Calculations on H₄MgZnO₄ [C2/m] with PBE+D3(BJ) yield a minimum first-shell coordination distance d_min of Zn of 2.121 Å and a maximum first-shell bond length around zinc of 2.154 Å.
With MACE-MPA-0 (machine-learned potential), we obtain for RuTa₂NbO₈ [Cmmm] a V/N of 11.8 Å^3/atom.
With PBE, we obtain for Ni2Zn3Si [Fd-3m] a lattice constant a of 10.73 Å, a ρ of 7.337 g/cm³, an average distance from each atom to its closest neighbor of 2.420 Å, a minimum first-shell coordination distance d_min of Zn of 2.497 Å and a maximum first-shell bond length around zinc of 2.850 Å. In the lab, it shows a = 10.718 Å (eta (unfilled Ti2Ni type)).
Calculations on Y₂Zr₃Al₃ [Amm2] with LAK (remark: doubtful: it includes the strain energy of another functional's geometry) yield an E_form of -0.07 eV per atom.
With PBE, we obtain for MgZn3Bi2S [P4/mmm] a V/N of 26.7 Å^3/atom.
With PBEsol, we obtain for Al₃GaO₆ [R3] (P = 4 GPa) (remark: without LO-TO splitting) a highest phonon wavenumber at q = 0 (without LO–TO splitting) of 735 cm⁻¹.
With PBE+U, we obtain for Cd3Ni3B4O12 [R3] a highest spin magnetic moment among all atomic sites of 1.810 Bohr magnetons.
With PBEsol, we obtain for Sc₂In₂AlN₅ [R3m] ((0001)-plane biaxial strain: +1.6%, cell clamped out of plane) an average electron effective mass of 0.40 m₀.
Calculations on Pb₂FeV₂O₈ [P2₁/m] with PBE+U yield a V/N of 15.8 Å^3/atom.
Calculations on a nanosheet of Sn₂ZrPtS₄Se₄ (uniaxial ΔL/L_0 = +1.5% along the in-plane direction orthogonal to a shortest lattice vector) with r2SCAN yield a valence band maximum below the vacuum level of 6.25 eV.
With GFN1-xTB (tight binding), we obtain for Sn₃Ge [P-4m2] (-2.4% equibiaxial strain in (001)) an E_strain of 7.115 meV per atom and a mean in-plane stress (negative in compression) of -1.559 GPa.
With r2SCAN, we obtain for cubic caesium tin bromide [Pm-3m] an average electron effective mass of 0.12 m₀.
With MEAM (force field), we obtain for CoCu₃ [R-3m] ((11-20)-plane biaxial strain: -4.5%, cell clamped out of plane) an E_strain of 64.32 meV per atom and a mean in-plane stress (negative in compression) of -22.07 GPa.
With PBE, we obtain for Zn4SSe2Te [P3m1] an incompressibility of 54 GPa.
Calculations on Cd₄S₃Se [P3m1] ((0001)-plane biaxial strain: -1.5%, cell clamped out of plane) with PBE (remark: doubtful) yield a ⟨ε_∞⟩ of 6.531 and a direction-averaged n(0) of 2.556. As measured, CdSe0.25S0.75 (alloy, P63mc) has a refractive index of 2.32 (film, transmission).
With HSE06, we obtain for rhombohedral barium metatitanate (-3% equibiaxial strain in (0001)) a calculated E_g of 3.81 eV. When BaTiO3 (P4mm) is measured, the band gap is 3.3 eV (n-type).
Calculations on Ta₅Fe₄Si₄ [I4/m] with PBE yield a V/N of 13.8 Å^3/atom.
Calculations on lithium scandium oxide (LiScO₂) [I4₁/amd] with PBEsol yield a softest optical mode frequency at q = 0 (negative if unstable) of 148.1 cm⁻¹, a ⟨ε_∞⟩ of 4.319, a direction-averaged n(0) of 2.078 and a birefringence Δn (n_e − n_o) of -0.019.
Calculations on CsCrP₂Se₇ [C2] (uniaxially strained by +1% along [100]) with r2SCAN yield a calculated E_g of 1.33 eV.
Calculations on TaW₂ReSe₈ [Pmm2] (uniaxially strained by +0.8% along [001]) with PBE+D3(BJ) yield a net spin moment of 0.01 Bohr magnetons per atom.
With PBE, we obtain for SnAl₂HfO₆ [P4/mmm] (P = 4 GPa) a volume change of -1.957 %.
With PBE, we obtain for W₆Cr₇ [R-3m] (-0.75% equibiaxial strain in (0001)) a lattice constant a of 4.785 Å, a unit cell dimension c of 26.81 Å, a ρ of 13.75 g/cm³, an average distance from each atom to its closest neighbor of 2.525 Å, a minimum first-shell coordination distance d_min of Cr of 2.374 Å and a maximum first-shell bond length around chromium of 2.859 Å.
Calculations on YLuAl₂O₆ [I-42m] with MACE-MPA-0 (machine-learned potential) (remark: without LO-TO splitting) yield a highest phonon wavenumber at q = 0 (without LO–TO splitting) of 788 cm⁻¹.
Calculations on AgSn2 [P6/mmm] (at 4 GPa) with r2SCAN yield a V/N of 22.8 Å^3/atom.
Calculations on α-nickel sulphide with PBEsol yield an electronic DOS in a window of about ±0.2 eV centered on the Fermi energy of 0.626 states/eV per atom and an average band velocity magnitude at E_F of 3.694 10⁵ m/s.
Calculations on GeSiN₂O [Cm] with LDA (remark: doubtful) yield a reciprocal of the direction-averaged inverse hole effective mass of 2.748 m₀.
With PBEsol, we obtain for Au3Cu4 [Imm2] a V/N of 13.8 Å^3/atom.
With PBEsol, we obtain for SnGe₂Si₃N₈ [C2/m] (uniaxially strained by +1.2% along [100]) a maximum first-shell bond length around silicon of 1.985 Å and an average transverse strain of -0.229 %.
With HSE06@PBE, we obtain for thortveitite-type Cd2As2O7 [C2/m] (+1.5% biaxial strain in the (001) plane) a calculated E_g of 3.17 eV.
With PBEsol, we obtain for NaLaSn₂O₆ [Amm2] an E_form of -2.19 eV per atom.
Calculations on palladium monoantimonide (PdSb) [Fm-3m] with WC (remark: doubtful: it includes the strain energy of another functional's geometry) yield a relative total energy (P63/mmc phase taken as zero) of 203.5 meV per atom.
Calculations on chalcopyrite MgSiAs2 [I-42d] with r2SCAN yield an incompressibility of 66 GPa.